DFT (PBE) run on YScInN3 (P3m1) finished: electron band mass = 0.51 m_0
PBE+D3(BJ) run on Al1 In7 P8 (P-42m) finished: electron band mass = 0.08 m_0
rev-vdW-DF2 run on In6 S1 Se5 (Cm) (remark: doubtful: the gap is so narrow that the bands may be inverted) finished: electron band mass = 0.05 m_0
DFT (PBEsol) run on O5 Pb2 Te1 (C2/m) finished: electron band mass = 0.64 m_0
r2SCAN meta-GGA run on MgSnSiO5 (Amm2) finished: electron band mass = 0.38 m_0
DFT (PBE) run on O6 Sn1 Sr2 Ti1 (P4/m), (110) biaxial strain, ε_∥ = -2.25%, ε_⊥ = 0 finished: electron band mass = 0.49 m_0
optB88-vdW run on AlPO4 (I-4), -2.25% biaxial strain in the (001) plane, other dimensions held finished: electron band mass = 0.55 m_0
optB88-vdW run on β-quartz GeO2, at a pressure of 12 GPa finished: electron band mass = 0.41 m_0
rev-vdW-DF2 run on Pb4 S1 Se1 Te2 (Pm) (remark: doubtful) finished: electron band mass = 0.21 m_0
optB88-vdW run on I1 Li1 O6 Pb2 (Fm-3m) finished: electron band mass = 0.79 m_0
DFT-LDA run on 33R-SiC (R3m) finished: electron band mass = 0.49 m_0 [experimental value: SiC (phase not stated): electron mass = 0.6 m_e]
r2SCAN meta-GGA run on ZnS (P3m1) finished: electron band mass = 0.20 m_0 [experimental value: ZnS (F-43m): electron mass = 0.2 m_e (infrared cyclotron resonance in pulsed fields)]
DFT (PBEsol) run on Ba1 Ca1 O6 Ti2 (P4/mmm), +6.75% shear deformation between [110] and [001] finished: electron band mass = 0.54 m_0
rev-vdW-DF2 run on Ge2 Sb1 Sc1 Te5 (P3m1) finished: electron band mass = 0.25 m_0
DFT (PBE) run on Al1 N3 Sc1 Y1 (P3m1) finished: electron band mass = 0.29 m_0
DFT (PBEsol) run on Mo1 O9 W2 (P-3m1), +2.4% biaxial strain parallel to (11-20) (remark: doubtful) finished: electron band mass = 0.22 m_0
r²SCAN+rVV10 run on Al2 Ga1 N4 Y1 (Cm) finished: electron band mass = 0.26 m_0
DFT (PBEsol) run on GeSi3 (P3m1) (remark: doubtful: the gap is so narrow that the bands may be inverted) finished: electron band mass = 0.27 m_0
DFT-LDA run on O1 Sn1, 2D sheet, uniaxial ε = +4.8% along the shortest lattice translation (remark: doubtful) finished: electron band mass = 0.80 m_0
DFT (PBEsol) run on defect chalcopyrite HgGa2S4, +1% [001] uniaxial strain finished: electron band mass = 0.18 m_0
optB88-vdW run on Bi1 C1 K2 O7 P1 (P2_1/m), +3% [100] uniaxial strain (remark: doubtful) finished: electron band mass = 1.09 m_0
DFT-LDA run on O6 Sn1 Sr2 Zr1 (I4/m) finished: electron band mass = 0.52 m_0
r2SCAN meta-GGA run on alpha-Li3N, -0.5% biaxial strain parallel to (0001) (remark: doubtful) finished: electron band mass = 0.38 m_0
DFT (PBE) run on Ge1 O4 Sn1 (Cmmm), -3% biaxial strain parallel to (010) finished: electron band mass = 0.22 m_0